DFT results

Q: What does PBEsol+DMFT give for a neutral iron vacancy defect in SrFeO$_2$Cl (C2/m, #12) (calculated in a cell of 30 atoms) (remark: not the ground state)?
A: The largest lasting magnetic moment of any d shell in the paramagnetic regime is 4.641 Bohr magnetons and the largest instantaneous d-shell moment m$_{inst}$ is 4.675 Bohr magnetons.

Task: estimate the hybrid DFT (HSE06) result for V$_2$MnRu$_3$ (P4/mmm, #123) (remark: not the ground state).
Answer: net magnetic moment μ 0.86 μ_B/atom

Q: What does WC give for a neutral potassium vacancy defect in ordered Rb$_{0.75}$K$_{0.25}$H (Pm$\bar{3}$m, #221) (32-atom supercell, referenced to the pure elements)?
A: The E$_f$ is 2.86 eV.

Q: What does DFT (r2SCAN) give for a (100)-oriented WRhPt surface (Imm2, #44) (6.8 Å thin film)?
A: The DOS within ~0.2 eV of E$_F$ is 0.945 states/eV per atom.

Task: estimate the hybrid DFT (HSE06) result for a (10-10) film of Zr6AlAs2 (about 13 Å thick (on the ordered crystal's own axes), with Sc for the outermost Zr).
Answer: theoretical band-gap energy 0.00 eV

Q: What does DFT (PBEsol) give for a (001)-oriented CaAuAl$_2$ surface (Cmcm, #63) (10.5 Å thin film)?
A: The theoretical band-gap energy is 0.00 eV.

Task: estimate the DFT (r2SCAN) result for Sc$_2$Sn$_3$Bi (I4$_1$/amd, #141).
Answer: DOS within ~0.4 eV of E$_F$ 0.446 states/eV per atom

Task: estimate the LDA (VWN) result for Ti$_2$WSi$_2$ (P4/mbm, #127).
Answer: DOS within ~0.4 eV of E$_F$ 0.479 states/eV per atom

Q: What does DFT (r2SCAN) give for a copper substitutional on ruthenium in YRu$_2$Ga$_2$C (P4/mmm, #123) (1/8 substitution)?
A: The unit-cell parameter a is 4.078 Å, the lattice parameter c is 5.480 Å, the average distance from the impurity site to the 2 nearest atoms is 2.033 Å and the volumetric strain based on volume per atom is -0.246 %.

Q: What does DFT (PBEsol) give for a gold substitutional on gallium in Ti$_2$GaN MAX phase (1/8 substitution)?
A: The DOS within ~0.4 eV of E$_F$ is 0.432 states/eV per atom.

Q: What does DFT (r2SCAN) give for a (010)-oriented FrRbO$_4$ surface (C2/m, #12) (4.3 Å thin film)?
A: The DOS within ~0.2 eV of E$_F$ is 1.934 states/eV per atom.

Task: estimate the DFT (PBEsol) result for Sn substituting for Sb in La6RhSb2 (P31m) (1 in 6).
Answer: DOS within ~0.4 eV of E$_F$ 1.194 states/eV per atom

Task: estimate the DFT (r2SCAN) result for a (11$\bar{2}$0)-oriented ordered ScAs$_{0.5}$Sb$_{0.5}$ surface (R$\bar{3}$m, #166) (7.9 Å thin film).
Answer: mean distance to the closest neighbouring atom 2.711 Å, height difference between the highest and lowest nuclei in the film 6.536 Å and minimum nearest-neighbour distance 2.639 Å

Task: estimate the DFT (r2SCAN) result for a neutral oxygen vacancy defect (site 2 of 3) in Y$_2$ZrO$_5$ (C2/c, #15) (32-atom supercell, referenced to the pure elements).
Answer: E$_f$ 7.03 eV

Q: What does hybrid DFT (HSE06) give for the (100) surface of Ruddlesden-Popper Ba2ZrO4 (I4/mmm) (10.4 Å film)?
A: The theoretical band-gap energy is 3.63 eV.

Task: estimate the r2SCAN+SOC result for the (001) surface of Ba2Ag2S2Se (C2/m) (11.9 Å film) (remark: doubtful: it includes the strain energy of another functional's geometry).
Answer: E$_{surf}$ 0.33 J m⁻²

Task: estimate the hybrid DFT (HSE06) result for a germanium substitutional on gallium (site 1 of 2) in YSc$_2$Ga$_3$N$_6$ (C2/m, #12) (1/9 substitution).
Answer: theoretical widest band gap in the vicinity of the Fermi level 2.495 eV and theoretical HOMO-LUMO gap 0.000 eV

Task: estimate the DFT (r2SCAN) result for MgHfN$_2$ (Fdd2, #43).
Answer: energy at which optical absorption first reaches 10 per micrometre 4.010 eV, reflectivity at 589 nm 17.58 %, 589 nm refractive index 2.444, 589 nm extinction coefficient 0.000, 193 nm refractive index 2.838 and 193 nm extinction coefficient 1.570

Task: estimate the MACE-MPA-0 (machine-learned potential) result for cotunnite-type manganese(II) fluoride (remark: not the ground state).
Answer: V/N 11.9 Å³/atom
Measurements on MnF2 (P42/mnm) find a volume of 13.10 Å³/atom (diffraction).

Task: estimate the r2SCAN0 result for Hg$_6$SeTe$_5$ (P2, #3).
Answer: theoretical widest band gap in the vicinity of the Fermi level 2.107 eV and theoretical HOMO-LUMO gap 2.107 eV

Q: What does DFT (r2SCAN) give for a rhenium substitutional on zirconium in reidite (zirconium silicate) (1/8 substitution)?
A: The M$_{tot}$ per cell is 1 Bohr magnetons and the maximum site-projected spin moment is 0.635 Bohr magnetons.

Task: estimate the DFT (PBEsol) result for a (010)-oriented ordered In$_{0.8}$Al$_{0.2}$As$_{0.6}$Sb$_{0.4}$ surface (Cm, #8) (4.4 Å thin film).
Answer: theoretical direct gap E$_g$,dir 1.360 eV

Q: What does r2SCAN+SOC give for a (010)-oriented YIr$_2$B$_2$ surface (Fddd, #70) (6.9 Å thin film) (remark: doubtful: it includes the strain energy of another functional's geometry)?
A: The E$_{surf}$ is 2.00 J m⁻².

Q: What does vdW-DF3-opt1 give for a (101)-oriented Ba$_3$Sr$_4$ surface (I4/mmm, #139) (14.2 Å thin film)?
A: The WF is 2.58 eV.